Calculated properties

In the lab, unstrained CdCl2 (R-3m) shows a band gap of 6.4 eV (single crystal, near-normal-incidence reflectance). At the r2SCAN+D3(BJ) level, CdCl2 (R-3m) (+1.5% shear strain between [0001] and [1-100]) shows a theoretical energy band gap of 4.02 eV.